{"formula": "Au2 Gd1 In1", "sg": "Fm-3m", "xc": "PBEsol", "net magnetic moment μ [μ_B/atom]": 1.77}
{"formula": "Al4 Fe5 Si1", "sg": "P4/mmm", "xc": "HSE06", "net magnetic moment μ [μ_B/atom]": 0.28}
{"formula": "Gd1 O3 Ti1", "sg": "Pnma", "xc": "PBEsol", "remark": "doubtful", "net magnetic moment μ [μ_B/atom]": 1.20, "measured": "saturation moment per atom = 1.2 μB (single crystal, magnetometry)"}
{"formula": "Ir1 La3 Ni2 Zn3", "case": "(10-10) film, roughly 12 angstroms thick, using the ordered phase's crystallographic axes, outermost lanthanum atoms replaced by cerium", "xc": "r²SCAN", "net magnetic moment μ [μ_B/atom]": 0.15}